Formula  Space group  System  Theory  Remark  Result  experiment
monoclinic Zn₂SnGe₂O₈  C2/m  -  rigid-ion Morse (force field)  -  frequency of the highest optical mode at Γ in the computed cell 860.2 cm⁻¹  -
tetragonal HfNi  P4/nmm  -  MACE-MPA-0 (machine-learned potential)  without LO-TO splitting  highest Γ-point phonon frequency 152 cm⁻¹  -
rhombohedral Cs₂TeN₂  R3̄m  -  MS-PBEl  -  directionally averaged hole effective mass (harmonic mean) 2.119 mₑ  -
trigonal LuAl₂Si₂  P3̄m1  -1.6% (0001) biaxial strain  HSE06  -  calculated band gap Eg 0.0 eV  -
monoclinic ordered Zr₀.₅Ti₀.₅Te₂  P2/m  applied [010]–[100] shear of +3.6%  HSEsol  -  calculated band gap Eg 0.0 eV  -
monoclinic Si (silicon)  C2/m  +4.5% (001) biaxial strain  PET-OMAD-S (machine-learned potential)  -  volume per atom 22 Å³/atom  unstrained Si (Fd-3m): volume 20.02 Å³/atom (298 K, diffraction)
monoclinic CrGaNbVO₈  Cm  -  TPSS  -  calculated band gap Eg 1.7 eV  -
orthorhombic ordered BaSe₀.₂₅Te₀.₇₅  Pmmm  P = 3 GPa  PBEsol  -  volume per atom 37 Å³/atom  -
rhombohedral CdZn₂In₂O₆  R3m  -  SevenNet-0 (machine-learned potential)  -  incompressibility 127 GPa  -
orthorhombic SiS (silicon monosulfide)  Cmc2₁  (010) in-plane biaxial strain of +3%, no out-of-plane cell relaxation  HSE06+D3(BJ)  doubtful  calculated band gap Eg 0.6 eV  -
K3In2GaO6  C2/m  -  DD-r2SCANH+SOC  -  calculated direct band gap 5.491 eV  -
IrSbS  Pca21  -  r²SCAN  -  a-axis lattice constant 6.078 angstrom; lattice constant b 6.066 angstrom; unit-cell edge length c 6.079 angstrom; density 10.26 g/cm3; mean NN distance 2.459 angstrom  a = 6.025, b = 6.025, c = 6.025 Å (diffraction, on the paper's own axes); IrSbS (tolovkite, P213): density 10.5 g/cm³
tetragonal SrCa₂Cu  P4mm  with the lattice vectors of SrCa₂Au  PBEsol  -  resistivity ρ at 300 K 22 uOhm cm  -
orthorhombic GeSi₅  Imm2  -  SCAN+rVV10  -  formation energy per atom 0.0 eV/atom  -
hexagonal SrAuP  P6̄m2  -  HSE06  -  D(E) averaged from about 0.2 eV below to about 0.2 eV above EF 0.094 states/eV per atom  -
tetragonal MgTiN₂  I4₁/amd  -  r²SCAN  without LO-TO splitting  highest Γ-point phonon frequency 605 cm⁻¹  -